Calculated properties

Compound & Space group & System & Functional & Remark & Result & lab value \\
\hline
W$_2$Co$_6$Al$_3$Cu & I4mm & - & r2SCAN & doubtful: the cells may be in different spin or electronic states, so their differences needn't come from the stated change & enthalpy of mixing ΔH$_{mix}$ from the P4/mmm end members WCo$_3$Al$_2$ and WCo$_3$Cu$_2$ 30.78 meV/atom & - \\
CaLuTeSe & R3m & - & r2SCAN & - & calculated energy band gap 0.00 eV & - \\
NaAgPbSnCl$_6$ & R3 & - & r2SCAN & - & m$_h$* (harmonic average over directions) 2.594 m₀; ω$_{max}$(Γ) of the simulation cell 228.4 cm-1; enthalpy of mixing ΔH$_{mix}$ from the R3 end members Na$_2$PbSnCl$_6$ and Ag$_2$PbSnCl$_6$ 3.412 meV/atom & - \\
Sn$_5$Ge$_4$Pb$_3$ & Cm & - & PBEsol & - & Debye temperature derived from elastic moduli 179.5 K & - \\
chalcopyrite MgSiP$_2$ & I$\bar{4}$2d & - & DD-RSH-CAM & - & calculated energy band gap 2.14 eV & band gap = 2.34 eV (chalcopyrite, UV-vis-NIR transmittance) \\
Y$_2$Co$_4$AlGa$_3$ & Amm2 & - & HSE06 & - & formation energy -0.24 eV/atom & - \\
anatase TiO$_2$ & I4$_1$/amd & +1% isotropic strain within the (100) plane & r2SCAN & - & mean atomic volume 11.6 Å³ per atom & unstrained TiO2 (I41/amd): volume = 11.36 Å³/atom (diffraction) \\
RbPtO$_6$Cl & P312 & under uniaxial strain of +1% in the [0001] direction & SevenNet-0 (machine-learned potential) & - & mean atomic volume 15.5 Å³ per atom & - \\
KAsS$_2$ & P$\bar{3}$m1 & - & HISS & - & electron effective mass m* 0.23 m₀ & - \\
Nb$_2$PtAl$_3$ & Cmmm & - & PBEsol & - & mean atomic volume 15.7 Å³ per atom & - \\
YNiHgGe$_2$ & I$\bar{4}$m2 & +0.75% isotropic strain within the (001) plane & PBEsol & without LO-TO splitting & highest Γ-point phonon frequency 277 cm-1 & - \\
Ag$_2$CdSiS$_3$Se & Cm & - & HSE06 & - & lowest optical phonon frequency at Γ (imaginary shown as negative) 39.80 cm-1 & - \\
Ba$_3$GaO & Pm$\bar{3}$m & - & LDA & - & formation energy -1.26 eV/atom & - \\
HfPS & P4/nmm & - & SG4 & - & incompressibility 141 GPa & - \\
ZrInSn & Cmcm & - & HSE06 & doubtful: the k-mesh, or the interpolation on it, may be too coarse & mean density of states in a window of roughly ±0.2 eV centred on E$_F$ 0.385 states/eV per atom & - \\
Cd2Sn2S3Se & Cm & on the lattice of Pb2Sn2S3Se & SevenNet-l3i5 (machine-learned potential) & without LO-TO splitting & highest Γ-point phonon frequency 238 cm-1 & - \\
Ca$_3$AlGa$_2$Si$_2$TaO$_{14}$ & C2 & - & BEEF-vdW & - & electron effective mass m* 0.81 m₀ & - \\
hexagonal close-packed Al & - & +2.4% shear, axes [1$\bar{1}$00] and [0001] & EAM (force field) & - & elastic strain energy 0.743 meV/atom; shear component of the stress tensor 0.584 GPa & - \\
L21 Cu$_2$ZnAl & - & - & HSEsol & - & mean atomic volume 12.6 Å³ per atom & - \\
Ru$_2$AgGa$_4$ & I4/mmm & - & PBEsol & - & incompressibility 151 GPa & - \\
RbY$_2$CsS$_4$ & P$\bar{6}$m2 & - & BEEF-vdW & - & formation energy -1.96 eV/atom & - \\
ZrSn$_2$S$_3$Se$_3$ & P3m1 & under uniaxial strain of -0.75% in the [11$\bar{2}$0] direction & r²SCAN+D3(BJ) & without LO-TO splitting & highest Γ-point phonon frequency 335 cm-1 & - \\
GeS$_2$ & P3$_1$21 & - & HSE06 & - & lowest optical phonon frequency at Γ (imaginary shown as negative) 52.30 cm-1 & - \\
Sr6SnSiO2 & Fm-3m & - & PBEsol+D3(BJ) & - & Hill shear modulus 46.14 GPa; Hill-averaged Young's modulus 109.2 GPa; ω$_{max}$(Γ) of the simulation cell 376.7 cm-1; ν$_{VRH}$ 0.183; polycrystalline longitudinal elastic wave velocity v$_l$ 5.020 km/s; S-wave velocity of the polycrystalline material 3.126 km/s & - \\
Li$_2$PbBr$_4$ & C2/m & - & PBEsol & - & m$_h$* (harmonic average over directions) 0.865 m₀; Hill shear modulus 4.20 GPa; Hill-averaged Young's modulus 10.82 GPa; ν$_{VRH}$ 0.288; polycrystalline longitudinal elastic wave velocity v$_l$ 1.792 km/s & - \\
Zn$_3$TeO$_2$ & Cmc2$_1$ & - & r2SCAN & - & average distance from Te to its 4 nearest neighbors 2.664 Å & - \\
MnPt2 & Immm & - & HSE06 & not the ground state & magnetic moment per atom 1.57 μ_B/atom & - \\
Ti$_2$ZnAl & I4/mmm & - & HSE06 & - & Debye temperature derived from elastic moduli 419.5 K & - \\
Y$_2$IrSi & Amm2 & under uniaxial strain of +1% in the [001] direction & mBEEF & - & mean density of states in a window of roughly ±0.2 eV centred on E$_F$ 0.642 states/eV per atom; average Fermi velocity 3.240 10⁵ m/s & - \\
LaSc$_3$N$_4$ & P$\bar{6}$m2 & - & PBEsol & - & formation energy -1.63 eV/atom & - \\
MgPd3Pt2 & P-3m1 & - & PET-OMat-S (machine-learned potential) & - & mean atomic volume 15.7 Å³ per atom & - \\
AlB$_3$As$_4$ & R3m & under an applied pressure of 20 GPa & AM05 & - & mean atomic volume 13.6 Å³ per atom & - \\